{"formula": "Y₂AgGe", "sg": "Amm2", "xc": "r2SCAN", "density of states within about 0.2 eV of the Fermi level [states/eV per atom]": 0.575, "mean Fermi velocity [10⁵ m/s]": 3.006, "Drude plasma energy (mean over directions) [eV]": 2.534, "resistivity times mean free path, ρλ (mean over directions) [10⁻¹⁶ Ω m²]": 31.19}
{"formula": "ZrNb₂CN₂", "sg": "Imm2", "xc": "PBEsol", "density of states within about 0.2 eV of the Fermi level [states/eV per atom]": 0.328, "shear modulus (Hill average) [GPa]": 171.0, "Young's modulus (Hill average) [GPa]": 429.9, "Drude plasma energy (mean over directions) [eV]": 6.796, "resistivity times mean free path, ρλ (mean over directions) [10⁻¹⁶ Ω m²]": 8.612, "Poisson's ratio (Hill average)": 0.257}
{"formula": "MoAs2", "sg": "C2/m", "case": "started as C2/m", "xc": "PBEsol", "density of states within about 0.2 eV of the Fermi level [states/eV per atom]": 0.349, "shear modulus (Hill average) [GPa]": 95.47, "Young's modulus (Hill average) [GPa]": 237.9, "Poisson's ratio (Hill average)": 0.246, "longitudinal speed of sound in a polycrystal [km/s]": 5.882, "transverse speed of sound in a polycrystal [km/s]": 3.413}
{"formula": "ZrHfRu", "sg": "I4mm", "xc": "r2SCAN+SOC", "density of states within about 0.2 eV of the Fermi level [states/eV per atom]": 0.918, "mean Fermi velocity [10⁵ m/s]": 3.336}
{"formula": "HgMn₄S₂Te₃", "sg": "R3m", "case": "constrained to the HgZn₄S₂Te₃ lattice", "xc": "MS0", "density of states within about 0.2 eV of the Fermi level [states/eV per atom]": 0.237, "spin polarisation near the Fermi level [%]": -71.87, "largest spin moment on one atom [μB]": 4.498}
{"formula": "Ti₂IrNiCu₂Al₂", "sg": "P4̄m2", "xc": "HSE06", "density of states within about 0.2 eV of the Fermi level [states/eV per atom]": 0.478}
{"formula": "Ta3Au2", "sg": "I4/mmm", "xc": "PBEsol", "density of states within about 0.2 eV of the Fermi level [states/eV per atom]": 0.617}
{"formula": "MgAg₃", "sg": "P6₃/mmc", "xc": "LDA", "density of states within about 0.2 eV of the Fermi level [states/eV per atom]": 0.265}
{"formula": "Sr₂CuZnO₄", "sg": "P4/mmm", "case": "(001)-plane biaxial strain: +2%, cell clamped out of plane", "xc": "PBEsol", "density of states within about 0.2 eV of the Fermi level [states/eV per atom]": 0.091, "energy relative to the unstrained cell [meV/atom]": 8.514, "mean in-plane stress, positive in tension [GPa]": 4.169}
{"formula": "TiMoS4", "sg": "R3m", "xc": "rev-vdW-DF2", "density of states within about 0.2 eV of the Fermi level [states/eV per atom]": 0.310}
{"formula": "Ba₂LaZrO₆", "sg": "C2/m", "xc": "TPSS", "density of states within about 0.2 eV of the Fermi level [states/eV per atom]": 1.074}
{"formula": "RhAl3", "sg": "Cmcm", "xc": "HSE06", "density of states within about 0.2 eV of the Fermi level [states/eV per atom]": 0.270}
{"formula": "TaVSn", "sg": "Imma", "xc": "r2SCAN+SOC", "density of states within about 0.2 eV of the Fermi level [states/eV per atom]": 0.646}
{"formula": "HfTiAsP", "sg": "P-6m2", "xc": "HSE06", "density of states within about 0.2 eV of the Fermi level [states/eV per atom]": 0.220}
{"formula": "Ta₃NbW₂Ag₂", "sg": "Pmm2", "case": "constrained to the Ta₃NbW₂Ru₂ lattice", "xc": "r2SCAN+rVV10", "density of states within about 0.2 eV of the Fermi level [states/eV per atom]": 0.802}
{"formula": "L10 CoPt", "expt.": "ordered moment = 1.7 μB (for Co, on a powder)", "xc": "mBEEF", "density of states within about 0.2 eV of the Fermi level [states/eV per atom]": 0.751, "mean Fermi velocity [10⁵ m/s]": 4.693, "spin polarisation near the Fermi level [%]": -57.54, "largest spin moment on one atom [μB]": 2.130}